Simulation summary

Formula, Symmetry, System, Functional, Remark, Result, expt.
β-Cr₂N, P3̄1m, -1.6% uniaxial strain along [0001], CHGNet 0.3.0 (machine-learned potential), -, volume 9.6 Å³ per atom, unstrained Cr2N (P-31m): volume 9.97 Å³/atom (diffraction)
SrPbCu₂As₂, P3̄m1, -, PET-MAD-S 1.6 (machine-learned potential), -, C44 26.90 GPa; Poisson's ratio (Hill) 0.279; polycrystalline longitudinal sound velocity 3.745 km s⁻¹; polycrystalline transverse sound velocity 2.074 km s⁻¹; Debye characteristic temperature from elastic data 246.3 K, -
ScAg2AsS4, P2/m, -, r²SCAN, -, mean bond length between the As site and its 6 nearest neighbours 2.593 angstrom, -
ScInTe₂, P3̄m1, -, HSE06, doubtful: it includes the strain energy of another functional's geometry, E_form -0.99 eV per atom, -
Pb₂FeNbO₆, Fm3̄m, +1.6% uniaxial strain along [110], PBEsol+DMFT, not the ground state, highest long-lived on-site d-electron moment in the paramagnetic (PM) phase 4.682 μB; max. d-shell μ_inst 4.712 μB, -
CsUAuTe₃, Cmcm, -, v2-sregTM, -, magnetic moment 0.33 Bohr magnetons per atom, -
Sc₅Ag₄Al, P4/mmm, +1.5% biaxial strain in the (100) plane, LDA, -, volume 18.7 Å³ per atom, -
PbTa2O6, P4/mmm, -, revTPSS, doubtful, me* 0.44 m_e, -
TiAgCuAl, F4̄3m, -, r²SCAN, -, density ρ 6.822 g/cm^3; mean nearest-neighbor separation 2.690 angstrom; lattice constant a 6.213 angstrom; mean bond length between the Ti site and its 8 nearest neighbours 2.690 angstrom, -
Ga₃Al₄As₆Sb, Imm2, -, HSE06, -, calculated VBM–CBM gap 1.56 eV, -
Cd3SbCl3, Pm, -, HSE06, -, E_form -0.82 eV per atom, -
Pt3HfTeSe7, P3m1, at 1 GPa, LDA, -, electronic DOS in a window of about ±0.4 eV centered on the Fermi energy 0.293 states/eV per atom, -
Na₂TaNbO₆, R3, -, HSE06, -, volume 11.9 Å³ per atom, -
Pb₃S₂Se, C2/c, -, GGA-PBEsol, without LO-TO splitting, highest-frequency Γ mode without LO–TO splitting 208 cm-1, -
tetragonal rutile VO₂, -, -1.2% uniaxial strain along [110], r²SCAN, -, magnetic moment 0.33 Bohr magnetons per atom, -
Cs₂ScI₅, P4/mmm, "+1.5% uniaxial strain along [001], other dimensions held", HSE06, -, calculated VBM–CBM gap 3.08 eV, -
Y3TlC, Pm-3m, on the lattice of Sc3TlC, GGA-PBEsol, -, electronic DOS in a window of about ±0.2 eV centered on the Fermi energy 0.254 states/eV per atom; Voigt–Reuss–Hill shear modulus 102.5 GPa; Young's modulus (Voigt–Reuss–Hill average) 259.0 GPa; C11 345.6 GPa; C12 101.7 GPa; C44 91.20 GPa, -
Co₂Pd₃Ni₂, R3m, -, PBEsol+DMFT, -, calculated VBM–CBM gap 0.00 eV, -
RuCoNiSi6, Imm2, -, LDA, doubtful: it includes the strain energy of another functional's geometry, E_form -0.48 eV per atom, -
CoMn, P4/mmm, -, GGA-PBEsol, -, E_form -0.04 eV per atom, -
Ag₂Li₂TiS₄, I4̄2m, -, HSE06, -, calculated smallest valence-to-conduction band gap at the same k-point 3.228 eV; median of the energy distribution of optical transitions 5.923 eV, -
Zr₃In₂, R3̄m, on the lattice of Ti3In2, r²SCAN, -, electronic DOS in a window of about ±0.2 eV centered on the Fermi energy 0.800 states/eV per atom, -
Hf₂Pt₃, Cmcm, -, PET-MAD-S 1.6 (machine-learned potential), -, volume 17.6 Å³ per atom, -
CsRbNiI₅, Imm2, -, GGA-PBEsol, -, magnetic moment 0.12 Bohr magnetons per atom, -
AlN, Fm-3m, "-3% uniaxial strain along [110], other dimensions held", HSE12, -, me* 0.35 m_e, -
LaFe₄Al₈, I4/mmm, -0.75% biaxial strain in the (001) plane, PBEsol+DMFT, -, highest long-lived on-site d-electron moment in the paramagnetic (PM) phase 1.044 μB; max. d-shell μ_inst 1.950 μB; effective mass enhancement 2.665, -
BaRhO₆Br, P312, -, GGA-PBEsol, -, volume 14.5 Å³ per atom, -
Al2TaNbO8, P2, -, MACE-MPA-0+D3(BJ) (machine-learned potential), -, softest optical mode frequency at q = 0 (negative if unstable) 129.0 cm-1, -
Ca₂SnO₄, Fddd, on the lattice of Sr2SnO4, HSE06, -, calculated smallest valence-to-conduction band gap at the same k-point 3.756 eV; median of the energy distribution of optical transitions 9.329 eV, unstrained Ca2SnO4 (Pbam): band gap 5.05 eV
Ca₂ScRuO₆, C2/m, -, HSE06, -, largest atomic spin magnetic moment 2.187 μB, -
V₂MoO₈, Cmm2, -, r²SCAN, -, volume 13.0 Å³ per atom, volume 13.18 Å³/atom (diffraction)
Na3Tl3Ga2N6, P-6, -, LDA, -, E_form 0.10 eV per atom, -